DFT results

ZnHgTe2 [R3m] by PET-MAD-S 1.6 (machine-learned potential) -> volume 31.9 Å³/atom
α-GaLiO2 [R-3m] by MACE-MPA-0 (machine-learned potential) -> volume 9.1 Å³/atom; vs observed: GaLiO2 (Pna21): volume = 10.75 Å³/atom (diffraction)
InGa3Sb4 [Amm2], at 4 GPa by PBEsol -> volume 28.1 Å³/atom
HgCuPb2O4 [P4/mmm] by PBE -> volume 17.2 Å³/atom
hunchunite (PbAu2), (110) in-plane biaxial strain of +2.4% by r2SCAN -> volume 22.1 Å³/atom; vs observed: unstrained PbAu2 (Fd-3m): volume = 20.75 Å³/atom (diffraction)
Pt3W [I4/mmm] by r2SCAN -> volume 15.2 Å³/atom
InBN2 [R3m], at p = 5 GPa by PBEsol -> volume 10.1 Å³/atom
AlGaIn6N8 [P3m1], (0001) in-plane biaxial strain of +3% by LDA -> volume 14.4 Å³/atom
MoTiSi4 [F222], +1% [100] uniaxial strain by PBEsol -> volume 13.6 Å³/atom
AlTi [P-6m2] by EAM (force field) -> volume 17.6 Å³/atom
W2S3Se [Pmm2], +1% [001] uniaxial strain by PBE+D3(BJ) -> volume 18.2 Å³/atom
Cd4S2SeTe [P3m1], P3m1 ordering, 20% unlike pairs by MACE-MPA-0 (machine-learned potential) -> volume 29.8 Å³/atom